Task: estimate the GGA-PBE result for CuBiF4 (space group Cmmm).
Answer: volume 16.2 Å³ per atom

Task: estimate the r²SCAN result for BaAgAs (space group P63/mmc).
Answer: volume 27.8 Å³ per atom
When it is measured, the volume is 27.32 Å³/atom (diffraction).

Q: What does GGA-PBEsol give for CaCuO2 (space group P4/mmm)?
A: The cell parameter a is 3.824 Å, the lattice parameter c is 3.153 Å, the calculated density is 4.883 g/cm3, the average distance from each atom to its closest neighbor is 2.054 Å, the minimum distance from Ca to its nearest neighbors is 2.478 Å and the d_max from Ca to its first coordination shell is 2.478 Å.
Experiment gives it a = 3.85, c = 3.16 Å (tetragonal).

Task: estimate the LAK result for PdSi (space group P213).
Answer: DOS near E_F (about ±0.2 eV) 0.290 states/eV per atom

Q: What does GGA-PBEsol give for tetragonal Fe-Co-Pt-Ni compound Fe₃CoPtNi (space group #99)?
A: The E_form is 0.01 eV atom⁻¹.

Q: What does GGA-PBEsol give for rhombohedral Lu₄ScGaAl₂O₁₂ (space group #146) (+1.2% uniaxial deformation along [11̄00])?
A: The cell parameter a is 5.360 Å, the lattice parameter c is 27.92 Å, the calculated density is 7.671 g/cm3, the average distance from each atom to its closest neighbor is 1.999 Å, the minimum distance from O to its nearest neighbors is 1.929 Å and the d_max from O to its first coordination shell is 2.315 Å.

Q: What does MACE-MPA-0 (machine-learned potential) give for trigonal In₂GaP₃ (indium gallium phosphide) (space group #156)?
A: The isotropic shear modulus μ (Hill approximation) is 31.02 GPa, the Hill-averaged Young's modulus is 80.85 GPa, the elastic constant C11 is 114.4 GPa, the elastic constant C12 is 47.25 GPa, the elastic constant C13 is 41.31 GPa and the elastic constant C33 is 128.4 GPa.

Q: What does HSE give for Sb2O5 (space group P21/c)?
A: The computed direct band gap is 1.903 eV.

Q: What does GGA-PBE give for Al3As2Sb (space group Imm2)?
A: The E_form is -0.36 eV atom⁻¹.

Task: estimate the GW (G₀W₀@PBE) result for cubic ordered Ge₀.₁₂₅Si₀.₈₇₅ (space group #215).
Answer: computed band-gap energy 0.84 eV

Q: What does GGA-PBEsol give for Mn6FeNi7 (space group P4/mmm)?
A: The DOS near E_F (about ±0.4 eV) is 0.872 states/eV per atom, the DOS spin polarization near E_F is -50.61 % and the largest local spin magnetic moment μ_spin is 3.521 μ_B.

Q: What does PBE+U give for V4Cr2Co3O18 (space group P-1)?
A: The largest local spin magnetic moment μ_spin is 2.900 μ_B.